Q: What does r2SCAN+D3(BJ)+SOC give for the (110) surface of Y2PtAl in P4/mmm (7.5 Å film)?
A: The calculated band-gap energy is 0.00 eV.

Q: What does HSE give for a thin film exposing the (10-10) face of triiron aluminide (~9 Å thick ({10-10} of the parent hexagonal lattice), outermost Fe replaced by Mn)?
A: The calculated band-gap energy is 0.00 eV.

Q: What does HSE give for the (10-10) surface of MgNi4Ga3 in R-3m (5.9 Å film)?
A: The calculated band-gap energy is 0.00 eV.

Task: estimate the OFR2 result for BaRuPF in No. 129.
Answer: calculated band-gap energy 0.00 eV

Task: estimate the r2SCAN+D3(BJ)-ATM result for the (110) surface of NaTaN2 in I-42d (15.0 Å film).
Answer: calculated band-gap energy 1.28 eV

Q: What does HISS+SOC give for the (100) facet of ScTaCo2Bi2 intermetallic in No. 31 (6.4 Å slab)?
A: The calculated band-gap energy is 0.51 eV.

Task: estimate the HSE result for Rh3CuGa4 in I4/mmm.
Answer: calculated band-gap energy 0.00 eV

Q: What does r²SCAN give for Y6FeSn2 intermetallic in No. 189?
A: The calculated band-gap energy is 0.00 eV.

Task: estimate the HSE result for the (10-10) surface of Sc4RhInGa2 in R-3m (4.1 Å film).
Answer: calculated band-gap energy 0.00 eV

Q: What does r²SCAN give for the (100) facet of Sc2Ru3Al intermetallic in No. 65 (10.8 Å slab)?
A: The calculated band-gap energy is 0.00 eV.

Task: estimate the HSEsol result for a thin film exposing the (10-11) face of MgPd6Ga8 intermetallic (roughly 12 angstroms thick, using the ordered phase's crystallographic axes, outermost gallium atoms replaced by aluminum).
Answer: calculated band-gap energy 0.00 eV

Q: What does r2SCAN+SOC give for the (11-20) Nb2CuC MAX phase surface (4.7 Å slab)?
A: The calculated band-gap energy is 0.00 eV.

Q: What does HSE06@PBE give for the (11-20) rhombohedral KO3I surface in No. 160 (6.2 Å slab)?
A: The calculated band-gap energy is 4.78 eV.
Experiment gives bulk KO3I (P1) an optical gap of 4.02 eV (single crystal, 298 K, optical absorption edge).

Q: What does HSE give for a (100) film of CaMg2Cu4 (about 8 Å thick (on the ordered crystal's own axes), with Ni for the outermost Cu)?
A: The calculated band-gap energy is 0.00 eV.

Task: estimate the rev-vdW-DF2 result for the (010) facet of strontium silver bismuth selenide (SrAgBiSe3) in No. 11 (4.2 Å slab).
Answer: calculated band-gap energy 1.61 eV

Q: What does HSE12s give for Ta5Fe intermetallic in No. 12?
A: The calculated band-gap energy is 0.00 eV.

Task: estimate the r²SCAN result for the (100) surface of Pd6CuAs in I4/mmm (6.1 Å film).
Answer: calculated band-gap energy 0.00 eV

Task: estimate the GGA-PBEsol result for the (110) gallium tantalate surface in No. 30 (8.5 Å slab).
Answer: calculated band-gap energy 3.28 eV
Experimentally, bulk GaTaO4 (P2/c) has a band gap of 4.61 eV (powder, diffuse reflectance).

Task: estimate the GW (G₀W₀@PBEsol) result for rock-salt titanium monocarbide.
Answer: calculated band-gap energy 0.00 eV

Task: estimate the GGA-PBEsol result for the (100) surface of YFe4As2 in P42/mnm (10.7 Å film).
Answer: calculated band-gap energy 0.00 eV

Q: What does GGA-PBEsol give for the (10-10) facet of scandium nickel silicide (Sc2Ni3Si) in No. 194 (12.8 Å slab)?
A: The calculated band-gap energy is 0.00 eV.

Q: What does HSE give for the (100) Pb3Sn2S3Se2 surface in No. 107 (8.4 Å slab)?
A: The calculated band-gap energy is 1.41 eV.

Q: What does LDA give for the (100) surface of tetragonal BaO2 in I4/mmm (3.8 Å film)?
A: The calculated band-gap energy is 2.94 eV.

Q: What does BEEF-vdW give for Cu11Al in P-62m?
A: The calculated band-gap energy is 0.00 eV.

Task: estimate the TASK result for an isolated sheet of ScSCl in No. 59 (2-layer slab).
Answer: calculated band-gap energy 3.06 eV

Q: What does DSH give for chalcopyrite ZnSiAs2 in I-42d?
A: The calculated band-gap energy is 1.74 eV.
Measurements on it find a band gap of 1.7 eV.

Q: What does HISS give for ScInN2 in Pmc21?
A: The calculated band-gap energy is 3.44 eV.

Q: What does HSEsol give for SrH2S2 in No. 164?
A: The calculated band-gap energy is 4.58 eV.

Q: What does r²SCAN give for the (001) facet of calcium chromium oxide (CaCrO3) in No. 62 (5.2 Å slab) (remark: not the ground state; doubtful)?
A: The calculated band-gap energy is 0.44 eV.

Task: estimate the PBEsol+DMFT result for the (110) facet of TiCrMnAl intermetallic in No. 216 (4.2 Å slab).
Answer: calculated band-gap energy 0.00 eV

Task: estimate the r2SCAN+rVV10 result for half-Heusler TiNiGe in F-43m.
Answer: calculated band-gap energy 0.75 eV

Q: What does GGA-PBEsol give for Ti2Mn2VNiAl2 in No. 115 (remark: doubtful)?
A: The calculated band-gap energy is 0.00 eV.